Task: estimate the vdW-DF-cx result for orthorhombic dicalcium silicide in Pnma.
Answer: cell volume per atom 26.6 Å^3/atom

Q: What does Boltzmann equation in r²SCAN give for CdZn4Se4S in Imm2?
A: The ratio of coherence conductivity κ_c to total lattice thermal conductivity κ_L at 300 K (BTE with the r2SCAN functional) is 1.91 %, the lattice thermal conductivity anisotropy ratio κ_max/κ_min at 300 K (BTE, r2SCAN) is 1.35, the minimum principal component of κ_ph(300 K) from the BTE at the r²SCAN level is 8.19 W m⁻¹ K⁻¹, the r2SCAN Boltzmann-equation mean phonon linewidth relative to frequency at 300 K is 1.17 % and the isotropic average of the lattice thermal conductivity tensor at 300 K (Boltzmann transport, r2SCAN meta-GGA) is 9.53 W m⁻¹ K⁻¹.

Q: What does r²SCAN with independent particles and HSE06's gap give for Ag2BeSiTe4 in I-42m (gap: HSE06, wavelength: 589, thickness: 500)?
A: The spread in the absorption edge across light polarizations is 0.45 eV, the absorption coefficient at 589 nm is 6.04 per μm, the theoretical maximum solar cell efficiency for a film 500 nm thick is 23.8 % and the high-frequency dielectric constant ε_∞ in the independent-particle approximation is 8.76.

Task: estimate the DFT-r2SCAN result for CaGa2Al2 in I4/mmm.
Answer: spin polarization P of the electric current (P < 0 for minority spin) 0.00 %, minimum plasma energy ħω_p over all directions 3.11 eV, maximum directional plasma frequency ω_p,max 5.16 eV, resistivity × mean free path (ρλ) 19.1 10⁻¹⁶ Ω m², ρλ along the best axis 15.8 10⁻¹⁶ Ω m² and resistivity–mean free path product along the least favorable axis 32.8 10⁻¹⁶ Ω m²

Q: What does anisotropic Eliashberg theory in r²SCAN give for Zr6ZnSn in Pm-3?
A: The anisotropic Migdal–Eliashberg critical temperature T_c calculated with r²SCAN is 4.2 K.

Q: What does DFT-r2SCAN give for Ag2CdSiS4 in I-42m?
A: The E_form is -0.56 eV per atom.

Q: What does DFT-r2SCAN give for rocksalt magnesium selenide in Fm-3m?
A: The bulk modulus B is 66 GPa.
When it is measured, the bulk modulus is 62.8 GPa (powder, energy-dispersive X-ray diffraction under pressure).

Task: estimate the DFT-r2SCAN result for Pb3GeO8 in Immm.
Answer: cell volume per atom 12.9 Å^3/atom

Q: What does rev-vdW-DF2 give for Ga5As3Te3 in Cm?
A: The total magnetic moment per atom is 0.00 μ_B/atom.

Task: estimate the Boltzmann equation in the hybrid HSE06 result for Cu2MgSnS4 (copper magnesium tin sulfide) in I-42m.
Answer: relative weight of the Wigner coherence term in κ_lat at 300 K (BTE with the HSE06 hybrid functional) 3.07 %, HSE06 Boltzmann-transport lattice thermal conductivity anisotropy (highest/lowest direction) at 300 K 1.00, κ_L along the lowest-κ direction at 300 K (HSE06, BTE) 5.61 W m⁻¹ K⁻¹, average phonon broadening relative to mode frequency at 300 K from the BTE with the HSE06 hybrid functional 3.16 % and κ_l,avg (HSE06, T = 300 K) 5.61 W m⁻¹ K⁻¹

Q: What does r²SCAN+rVV10, from the Fermi surface give for Tl5Hg2Te5 in C2/m?
A: The mean intraband plasma frequency is 2.23 eV.

Q: What does DFT-r2SCAN give for Ca3ScPd4 in P4/mmm?
A: The r2SCAN electron-phonon resistivity at 300 K in the lowest-resistivity direction, including any SOC correction is 10.19 μΩ cm.

Task: estimate the DFT-r2SCAN result for Hf2VAl3 in P63/mmc.
Answer: theoretical density 7.78 g cm⁻³, energy above the lowest-energy combination of other phases 28 meV per atom, cohesion energy 5.15 eV per atom and electronic DOS g(E_F) 0.25 per eV per atom

Q: What does DFT-r2SCAN give for Ta3Ir4Al in P4/mmm?
A: The spectral width of the hyperbolic region is 0.00 eV, the CIELAB chroma is 3, the lightness in CIE L*a*b* colour space is 76.7, the redness (a*) is -1, the CIELAB b* is -2 and the minimum ħω_p over polarizations is 4.25 eV.

Q: What does DFT-r2SCAN give for Sr4AuZn3 in Pmm2?
A: The bulk modulus B is 29 GPa.

Q: What does r²SCAN+rVV10, from the optical spectrum give for Ti4Fe in I4/m?
A: The free-carrier plasma frequency ω_p is 3.53 eV.